Computed values

Compound; Space group; Case; Theory; Remark; ΔE_f [eV/atom]; experiment
Co3Pt; Pmmn; -; PET-OMat-S (machine-learned potential); -; -0.1; -
Sr2InSi; Amm2; -; r2SCAN; -; -0.5; -
Mo2CoCu; Pmm2; -; LDA; doubtful: it includes the strain energy of another functional's geometry; 0.1; -
Fe2GaGe; Fm-3m; -; MACE-MPA-0 (machine-learned potential); -; 0.0; -
LiNbO3-type LiTaO3; -; -; SCAN; -; -3.0; formation enthalpy -1416 kJ/mol (rhombohedral, powder, 298 K, oxide melt solution calorimetry with thermochemical cycle)
La2Se3; P2_1/m; -; PBEsol; -; -2.0; La2Se3 (I-43d): formation enthalpy -933.5 kJ/mol
ReWTe4; P-6m2; 1/1 superlattice; r2SCAN; doubtful: it includes the strain energy of another functional's geometry; 0.0; -
Zr3Pt2Ni; P2_1/m; -; LDA; doubtful: it includes the strain energy of another functional's geometry; -0.9; -
Sc4SbAsS2; R-3m; 1/1 superlattice; PET-OMat-S (machine-learned potential); -; -1.5; -
V10PtRh; Pmma; 2/2 superlattice; HSE06; -; -0.3; -
FeCoNi2; P4/mmm; -; TPSS; doubtful: it includes the strain energy of another functional's geometry; -0.1; -
YScC3N6; P2_1/m; 2/2 superlattice; LDA; doubtful: it includes the strain energy of another functional's geometry; -1.0; -